Computed values

Experiment gives unstrained ZrSe2 (C6 (CdI2 type), P-3m1) an optical gap of 1.2 eV (298 K).
Q: What does HSE give for ZrSe₂ (space group #164) (-4.5% uniaxial strain along [11-20]) (remark: doubtful: so small a gap may close between the k-points)?
A: The calculated E_gap is 0.08 eV.

Task: estimate the GGA-PBE result for ScInBN₃ (space group #164).
Answer: calculated E_gap 0.70 eV

Task: estimate the GGA-PBE result for Y₂PtZn (space group #123) (+1% biaxial strain in the (001) plane, other dimensions held).
Answer: calculated E_gap 0.00 eV

When PbTe (Fm-3m) is measured, the band gap is 0.3 eV (approximate).
Task: estimate the B3PW91 result for PbTe (space group #194) (remark: doubtful: the step to a band edge, which was taken from another method's bands, may not hold here).
Answer: calculated E_gap 0.87 eV

Task: estimate the HSE06@PBE result for Zr₃Se₂S₄ (space group #2).
Answer: calculated E_gap 1.60 eV

Task: estimate the LDA result for WReS₂Te₂ (space group #6).
Answer: calculated E_gap 0.00 eV

Task: estimate the LAK result for HfTi2IrSi4 (space group Pm) (+3% biaxial strain in the (001) plane, other dimensions held).
Answer: calculated E_gap 0.00 eV

In the lab, ZnS (β, F-43m) at ambient pressure shows a band gap of 3.6 eV (0 K).
Q: What does PBEsol+D3(BJ) give for 10H-ZnS (at 1.5 GPa)?
A: The calculated E_gap is 2.28 eV.

In the lab, unstrained YNbO4 (monoclinic fergusonite, C2/c) shows a band gap of 4.55 eV (powder, UV-vis diffuse reflectance).
Q: What does HSE06@PBE give for YNbO₄ (space group #4) (-2% biaxial strain in the (001) plane)?
A: The calculated E_gap is 4.70 eV.

Task: estimate the HSE result for BaCaTi₂O₆ (space group #225) (on the lattice of BaSrTi2O6).
Answer: calculated E_gap 3.30 eV

Measurements on Sr2TiO4 (I4/mmm) find a band gap of 3.33 eV (Ruddlesden-Popper n=1 layered perovskite, tetragonal, powder, UV-Vis diffuse reflectance).
Q: What does GW (G₀W₀@PBE) give for Ruddlesden-Popper Sr2TiO4 (space group I4/mmm)?
A: The calculated E_gap is 3.76 eV.

Q: What does GGA-PBEsol give for CaZrC₄ (space group #10) (P-1 order with 67% unlike pairs)?
A: The calculated E_gap is 0.00 eV.

Task: estimate the HSE result for Ag₃AlGa₂S₃Se₃ (space group #8).
Answer: calculated E_gap 0.00 eV

Q: What does HSE06@PBE give for Mg₃ZnO₄ (space group #221) (+2% biaxial strain in the (001) plane, other dimensions held)?
A: The calculated E_gap is 3.68 eV.

Measurements on unstrained Fe2O3 (α, R-3c) find a band gap of 2.2 eV (pure).
Q: What does rSCAN give for alpha-Fe₂O₃ (+4.5% biaxial strain in the (0001) plane, other dimensions held) (remark: doubtful: the run may have ended in a false, metastable or unconverged electronic or spin state)?
A: The calculated E_gap is 1.33 eV.

Task: estimate the RPBE result for Cs₂Ge₂Cl₃Br₃ (space group #115) (on the lattice of Cs2Sn2Cl3Br3).
Answer: calculated E_gap 1.48 eV